DFT results

compound & space group & system & theory & remark & result & measured \\
\hline
sodium hydrogen difluoride & R-3m & calculated at 300 K & DFT (r2SCAN) & - & phonon frequency below which 50% of the heat is carried 79 1/cm & - \\
Cu2NiSn intermetallic & Fm-3m & - & MS2 & - & formation energy 0.0 eV atom⁻¹ & Cu2NiSn (alloy, Fm-3m): formation enthalpy = -56.39 kJ/mol (298 K, tin solution drop calorimetry) \\
barium zinc niobate & P-3m1 & Ba on the Zn site, Δμ at the growth limit of lowest defect ΔHf & r2SCAN with HSE06 band edges & - & energy of formation for net charge 0 with the electron chemical potential at the VBM 2.89 eV & - \\
InGaAs2(001) covered by VRh3 & - & - & r2SCAN with HSE06 band edges & this method failed its lab check & electron Schottky barrier 0.18 eV; hole Schottky barrier 0.34 eV & - \\
Ni2FeGe & P4/mmm & - & r2SCAN + SOC & - & Fe orbital magnetic moment (spin quantization axis along c) 0.059 μ_B; orbital moment of Fe for a-axis magnetisation 0.032 μ_B & - \\
tetragonal Mn2NiGa & - & - & r2SCAN + SOC & - & Ni orbital magnetic moment (spin quantization axis along c) 0.021 μ_B; orbital moment of Ni for a-axis magnetisation 0.011 μ_B & - \\
C6H6CaCl2N2O & Pc & mobile electrons & r2SCAN + SOC & - & thermoelectric power (TEP) at 300 K with doping of 1e+21 per cubic centimetre -64 μV K⁻¹ & - \\
MnCr3P6Te2O24 & P1 & - & r2SCAN+U & - & μ_Mn 4.02 μ_B & - \\
barium rhodium nitride (Ba8Rh2N) & C2/m & - & r2SCAN+rVV10 & - & principal EFG component Vzz at the Rh site 4.21 ×10²¹ V/m²; asymmetry parameter η of the Rh EFG tensor 0.05; principal EFG component Vzz at the N site 1.88 ×10²¹ V/m²; asymmetry parameter η of the N EFG tensor 0.90; unsigned quadrupole coupling constant (QCC) of N 0.930 MHz; highest zero-field quadrupole resonance frequency of the N nuclei 0.907 MHz & - \\
2D heterostructure WSi2N4/Bi2Se3 & - & - & HSE06 with a spin-orbit shift & unreliable, as it has next to no gap & computed Eg(Bi2Se3) 0.792 eV; computed Eg(WSi2N4) 2.730 eV & - \\
NbV2Se6 & C2/m & - & r2SCAN + SOC & - & orbital magnetic moment of niobium with spins along [0.33 0 1] -0.007 μ_B; orbital magnetic moment of vanadium with spins along [0.33 0 1] -0.024 μ_B & - \\
Ti3NbMn2 intermetallic & P4/mmm & - & r2SCAN + SOC & - & Mn orbital magnetic moment (spin quantization axis along c) 0.011 μ_B; orbital moment of Mn for a-axis magnetisation 0.013 μ_B & - \\